Simulation summary

- orthorhombic RbAuSe (space group Cmcm): vdW-DF-C09 (remark: doubtful: it relaxed to a cell whose proportions differ from the given one's by over 8%) electron effective mass 0.32 electron masses
- tetragonal Ti3In (space group I4/mmm), uniaxially strained by +2% along [001]: LDA volume 16.9 Å³ per atom
- tetragonal Cs2BaSrCl6 (space group P4/m): PET-OMat-S+D3(BJ) (machine-learned potential) volume 37.6 Å³ per atom
- KAuICl (space group R3m): WC calculated band gap 3.04 eV
- cubic ordered Ta0.5Nb0.5Cr2 (space group F-43m): MACE-MPA-0 (machine-learned potential) volume 14.0 Å³ per atom
- cubic FrAlO2 (space group Fd-3m): r2SCAN calculated smallest direct gap 4.897 eV
- RbYS2 (space group R3m): LDA volume 25.7 Å³ per atom; vs measured: RbYS2 (R-3m): volume = 26.95 Å³/atom (302 K, diffraction)
- cubic ordered Hf0.5Zr0.5Ta2 (space group F-43m): BEEF-vdW density of states within about 0.2 eV of the Fermi level 2.288 states/eV per atom
- rhombohedral BaAsH (space group R3m): GLLB-SC hole mass (harmonic mean over directions) 0.356 m_e
- calcite-type GaBO3 (space group R-3c): LDA formation energy -2.47 eV per atom
- monoclinic Pb2Zn2SeSTe2 (space group Pm), with the lattice vectors of Pb2Sn2SeSTe2: r2SCAN (remark: doubtful: a control may not isolate what it is meant to, or may not be quite as described) lowest optical phonon at the zone centre (negative if imaginary) 30.43 cm⁻¹
- rhombohedral Mg2CdZnO4 (space group R-3m): PET-OMat-S (machine-learned potential) (remark: without LO-TO splitting) highest zone-center phonon 596 cm⁻¹
- zircon-type lutetium vanadate (space group I4_1/amd), uniaxially strained by -1.2% along [001]: r²SCAN+D3(BJ)-ATM+SOC energy relative to the unstrained cell 1.624 meV/atom, uniaxial stress, positive in tension -3.462 GPa
- cubic K2NaBi (space group F-43m): HSE06 formation energy -0.42 eV per atom
- TiAgZn2 (space group Fm-3m), on the lattice of ZrAgZn2: PBEsol+DMFT largest lasting moment of a d shell in the paramagnet 0.564 μB, largest instantaneous moment of a d shell 1.908 μB, mass enhancement of the quasiparticles 1.435
- monoclinic NaAuSnSe2 (space group P2/c): PBEsol volume 26.3 Å³ per atom
- tetragonal Rb2AlH5 (space group P4/mmm), with the lattice vectors of Cs2AlH5: HSE06 calculated band gap 3.02 eV
- hexagonal ErPt5 (space group P6/mmm): r2SCAN volume 18.0 Å³ per atom
- tetragonal TiRhAg2 (space group I4/mmm): PET-OMat-S (machine-learned potential) volume 16.0 Å³ per atom
- hexagonal Ti2Nb3N5 (space group P-6m2): PET-OMat-S (machine-learned potential) bulk modulus 288 GPa
- orthorhombic Si3CSn2 (space group Imm2), +1.5% (100) biaxial strain, out-of-plane dimension fixed: PET-OMAD-S (machine-learned potential) energy relative to the unstrained cell 5.573 meV/atom, mean in-plane stress, positive in tension 2.841 GPa
- trigonal TiWCrC3 (space group P3m1): PBEsol bulk modulus 299 GPa
- tetragonal Nb8Ag (space group I4/mmm), biaxially strained by -0.5% in the (001) plane: PBEsol (remark: without LO-TO splitting) highest zone-center phonon 229 cm⁻¹
- orthorhombic VCr2Co6Al3 (space group Immm): PBEsol volume 11.3 Å³ per atom